Ta₆AsP₅ (P-62m) (uniaxial strain ∥ [0001]: +3%) was studied in PBE, where its calculated electronic band gap equals 0.0 eV.
Within r²SCAN, CsKMgSe₂ (P-4m2) (under 3 GPa pressure) is found to have a relative volume variation of -8.955 %.
ordered Na₀.₇₅Li₀.₂₅I (P-43m) was studied in PW91, where its min. optical phonon freq. at Γ (imag. as negative) equals 28.56 cm⁻¹ and its average ε∞ equals 2.697.
TaV2WO8 (Cmm2) was studied in r²SCAN (remark: not the ground state; doubtful), where its ΔHf equals -2.7 eV atom⁻¹.
ThCN (C2/m) (+2% biaxial strain in the (100) plane, other dimensions held) was studied in r²SCAN, where its elastic strain energy equals 10.28 meV atom⁻¹ and its half-trace of the in-plane stress tensor (compression negative) equals 4.518 GPa.
Within SevenNet-l3i5 (machine-learned potential), BaSrHfZrO6 (F-43m) (-1% biaxial strain in the (001) plane) is found to have an atomic volume of 15 A^3/atom.
ordered TaS₀.₅Se₁.₅ (R3m) ((0001) plane strained biaxially by -1.5%) was studied in PBE+D3(BJ), where its a-axis lattice constant equals 6.690 Å, its unit cell dimension c equals 18.70 Å, its volumetric mass density equals 8.669 g/cm3, its mean NN distance equals 2.525 Å, its shortest S nearest-neighbour distance equals 2.453 Å and its distance from S to its farthest first-shell neighbor equals 2.455 Å.
Within GFN1-xTB (tight binding), TiO₂-II (Pbcn) ((010) plane strained biaxially by +3%) is found to have an atomic volume of 10 A^3/atom. Experiment gives unstrained TiO2 (P42/mnm) a volume of 10.41 Å³/atom (diffraction).
RhCo (P-6m2) (+1.5% (11-20) biaxial strain, out-of-plane dimension fixed) was studied in PBEsol, where its net magnetization equals 1.2 μ_B/atom.
A free-standing 2D crystal of NbSnS₄ was studied in RPBE, where its calculated electronic band gap equals 0.0 eV.
K2Mn3Ge5O14 (P-1) was studied in r²SCAN, where its net magnetization equals 0.2 μ_B/atom.
Within PBEsol, TiSiO₄ (Cc) (remark: doubtful) is found to have an electron effective mass m* of 3.62 m₀.
Within LDA, Hf₃ZrTi₂N₆ (P-1) is found to have a near-Fermi-level density of states (DOS, window half-width ≈ 0.4 eV) of 0.370 states/eV per atom.
Within PET-OMAD-S (machine-learned potential), Li8S3O (Pm-3m) (+2.25% biaxial strain in the (001) plane) is found to have an elastic strain energy of 4.374 meV atom⁻¹ and a half-trace of the in-plane stress tensor (compression negative) of 2.287 GPa.
BN (P-6m2) (under 1 GPa pressure) was studied in GFN1-xTB (tight binding), where its min. optical phonon freq. at Γ (imag. as negative) equals 18.22 cm⁻¹.
Within PBE, NiAl₂In (P2/m) ((001) plane strained biaxially by -2.4%) is found to have an a-axis lattice constant of 5.163 Å, a length of lattice vector b of 2.967 Å, a unit cell dimension c of 8.762 Å, a volumetric mass density of 5.738 g/cm3, a mean NN distance of 2.635 Å and a shortest In nearest-neighbour distance of 2.609 Å.
Within PBEsol, HfN (P63/mmc) (started as P63/mmc) is found to have a near-Fermi-level density of states (DOS, window half-width ≈ 0.2 eV) of 0.253 states/eV per atom.
ZrRuP (Pnma) (uniaxial strain ∥ [001]: +1%) was studied in PBEsol, where its atomic volume equals 15 A^3/atom.
Within SevenNet-l3i5 (machine-learned potential), ordered CdSe₀.₅Te₀.₅ (R3m) is found to have a polycrystalline shear modulus in the Voigt-Reuss-Hill approximation of 12.58 GPa, a Young's modulus (Voigt–Reuss–Hill average) of 33.88 GPa, a ΔE relative to P3m1 of -5.41 meV atom⁻¹, a ν_VRH of 0.347, a longitudinal sound speed in the polycrystalline material of 3.150 km/s and an isotropic aggregate VS of 1.525 km/s.
ordered Zr₀.₅Ti₀.₅Pb (Pmma) (uniaxial strain ∥ [100]: +3%) was studied in PBE, where its near-Fermi-level density of states (DOS, window half-width ≈ 0.2 eV) equals 0.542 states/eV per atom.
WRe (Cmmm) (under 16 GPa pressure) was studied in PBE, where its atomic volume equals 15 A^3/atom.
Li₄AgF₅ (C2/m) ((001) plane strained biaxially by +0.75%) was studied in PBE (remark: doubtful), where its hole conductivity effective mass (directional harmonic mean) equals 8.486 m₀.
BaSrZr₂O₆ (P4/mmm) was studied in PBEsol, where its atomic volume equals 14 A^3/atom.
Within SevenNet-l3i5 (machine-learned potential), ordered Mg₀.₅Zn₀.₅O (R3m) is found to have an atomic volume of 12 A^3/atom.
AlBN₂ (P3m1) ((0001) plane strained biaxially by -2.4%) was studied in GW (G0W0@PBEsol), where its calculated lowest direct bandgap equals 6.728 eV.
Within PET-OMat-S (machine-learned potential), TaSiC2 (P3m1) (+2.4% biaxial strain in the (0001) plane) is found to have an elastic strain energy of 14.75 meV atom⁻¹ and a half-trace of the in-plane stress tensor (compression negative) of 7.814 GPa.
A sheet of InGaSSe (+1% biaxial strain in its plane) was studied in PET-OMAD-S+D3(BJ) (machine-learned potential), where its elastic strain energy equals 1.583 meV atom⁻¹ and its average in-plane stress σ2D (+ tensile, − compressive) equals 0.812 N/m.
ordered Cd₀.₅Zn₀.₅Se (R3m) ((0001) plane strained biaxially by +4.5%) was studied in PBE (remark: doubtful: it includes the strain energy of another functional's geometry), where its elastic strain energy equals 5.231 meV atom⁻¹.
InAlP2 (R3m) (+2% biaxial strain in the (0001) plane) was studied in GFN1-xTB (tight binding), where its atomic volume equals 25 A^3/atom.
Within rVV10, orthorhombic SiS₂ is found to have an atomic volume of 24 A^3/atom. In the lab, it shows a volume of 24.65 Å³/atom (diffraction).
Within PBEsol, cubic spinel CuRh₂O₄ (+1% (001) biaxial strain, out-of-plane dimension fixed) (remark: doubtful) is found to have a near-Fermi-level density of states (DOS, window half-width ≈ 0.4 eV) of 0.654 states/eV per atom, a spin polarisation of the electronic states near the Fermi level of -26.57 % and an elastic strain energy of 2.056 meV atom⁻¹.
NbRuCo₂ (Pmm2) (uniaxial strain ∥ [100]: +0.5%) was studied in PBEsol, where its calculated electronic band gap equals 0.0 eV.